[DFT (PBEsol)] Fe2Y2O3S3 in P-4m2, tetragonal: unit-cell parameter a = 3.624 Å, cell length c = 11.31 Å, ρ_calc = 4.849 g/cm3, average nearest-neighbor distance ⟨dNN⟩ = 2.134 Å
[DFT (r2SCAN)] LaThW2B8 in Amm2, -1.5% biaxial strain in the (001) plane: unit-cell parameter a = 3.691 Å, b lattice parameter = 7.444 Å, cell length c = 9.792 Å, ρ_calc = 10.19 g/cm3, average nearest-neighbor distance ⟨dNN⟩ = 2.049 Å, shortest center-to-vertex distance in the B coordination polyhedron = 1.744 Å
[DFT (r2SCAN)] Ga2PAs in P3m1, trigonal, +4.5% (0001) biaxial strain: unit-cell parameter a = 4.107 Å, cell length c = 18.92 Å, ρ_calc = 4.423 g/cm3, average nearest-neighbor distance ⟨dNN⟩ = 2.409 Å, shortest center-to-vertex distance in the Ga coordination polyhedron = 2.363 Å, distance from gallium to the furthest atom in its first coordination sphere = 2.498 Å
[DFT (PBE)] CuInO in C2/m, monoclinic: unit-cell parameter a = 6.593 Å, b lattice parameter = 6.446 Å, cell length c = 10.44 Å, ρ_calc = 5.926 g/cm3, average nearest-neighbor distance ⟨dNN⟩ = 1.996 Å, β (conventional cell) = 100.8 °
[DFT (PBEsol)] W in Im-3m, cubic: unit-cell parameter a = 3.153 Å, ρ_calc = 19.47 g/cm3, average nearest-neighbor distance ⟨dNN⟩ = 2.731 Å [experiment: a = 3.17 Å (bcc, 298 K), density = 19.3 g/cm³ (bulk)]
[DFT (r2SCAN)] TiHfSe4 in R-3m, rhombohedral, at 6 GPa: unit-cell parameter a = 4.835 Å, cell length c = 17.32 Å, ρ_calc = 7.701 g/cm3, average nearest-neighbor distance ⟨dNN⟩ = 2.574 Å, min. NN distance for Ti = 2.504 Å
[DFT (r2SCAN)] TiZr2HfN4 in P2/m, monoclinic, +1.2% (001) biaxial strain: unit-cell parameter a = 5.551 Å, b lattice parameter = 3.216 Å, cell length c = 5.477 Å, ρ_calc = 8.394 g/cm3, average nearest-neighbor distance ⟨dNN⟩ = 2.237 Å, shortest center-to-vertex distance in the N coordination polyhedron = 2.216 Å
[DFT (PBE)] Fe4YGe2 in Pnnm, orthorhombic: unit-cell parameter a = 6.631 Å, b lattice parameter = 7.672 Å, cell length c = 4.081 Å [experiment: a = 7.203 Å (polycrystal, 1.5 K, neutron powder diffraction, on the paper's own axes)]
[DFT (PBEsol)] layered perovskite RuSr2O4 in I4/mmm, tetragonal: unit-cell parameter a = 3.833 Å, cell length c = 12.72 Å, ρ_calc = 6.048 g/cm3, average nearest-neighbor distance ⟨dNN⟩ = 2.102 Å, shortest center-to-vertex distance in the Ru coordination polyhedron = 1.917 Å, distance from ruthenium to the furthest atom in its first coordination sphere = 2.066 Å [experiment: a = 3.887, c = 12.747 Å (diffraction), density = 5.911 g/cm³ (K2NiF4 type)]
[DFT (PBE)] Fe3Pd3CoMn in Pmm2, orthorhombic: unit-cell parameter a = 3.717 Å, b lattice parameter = 3.794 Å, cell length c = 7.702 Å, ρ_calc = 9.185 g/cm3, average nearest-neighbor distance ⟨dNN⟩ = 2.611 Å
[DFT (PBEsol)] Al4CuNi2Co in Pmmm, orthorhombic, under uniaxial strain of +1.5% in the [001] direction: unit-cell parameter a = 2.846 Å, b lattice parameter = 5.708 Å, cell length c = 5.870 Å, ρ_calc = 6.056 g/cm3, average nearest-neighbor distance ⟨dNN⟩ = 2.476 Å, shortest center-to-vertex distance in the Co coordination polyhedron = 2.476 Å
[DFT (PBE)] GaAlCu2Co2As2 in Pm, monoclinic: unit-cell parameter a = 5.768 Å, b lattice parameter = 3.344 Å, cell length c = 5.857 Å, ρ_calc = 7.226 g/cm3, average nearest-neighbor distance ⟨dNN⟩ = 2.356 Å, β (conventional cell) = 90.31 °
[DFT (PBEsol)] Te2P2O9 in Cc, monoclinic, under uniaxial strain of +1.5% in the [100] direction: unit-cell parameter a = 5.458 Å, b lattice parameter = 13.57 Å, cell length c = 9.602 Å, ρ_calc = 4.424 g/cm3, average nearest-neighbor distance ⟨dNN⟩ = 1.640 Å, shortest center-to-vertex distance in the O coordination polyhedron = 1.552 Å [experiment: Te2P2O9 (Cc): a = 5.382, b = 13.699, c = 9.587 Å (single crystal, 298 K, single-crystal X-ray diffraction, on the paper's own axes)]
[DFT (PBEsol)] Sn2GeSi in Pmm2, orthorhombic, +0.75% (001) biaxial strain: unit-cell parameter a = 4.262 Å, b lattice parameter = 4.318 Å, cell length c = 6.044 Å, ρ_calc = 5.049 g/cm3, average nearest-neighbor distance ⟨dNN⟩ = 2.559 Å, shortest center-to-vertex distance in the Si coordination polyhedron = 2.494 Å
[DFT (PBE)] Cu6Ni7Ge2 in Fd-3m, cubic: unit-cell parameter a = 11.31 Å
[DFT (r2SCAN)] Zn2Cd4SSe5 in P3m1, trigonal: unit-cell parameter a = 4.185 Å, cell length c = 20.75 Å, ρ_calc = 5.315 g/cm3, average nearest-neighbor distance ⟨dNN⟩ = 2.530 Å, shortest center-to-vertex distance in the Zn coordination polyhedron = 2.453 Å, distance from zinc to the furthest atom in its first coordination sphere = 2.524 Å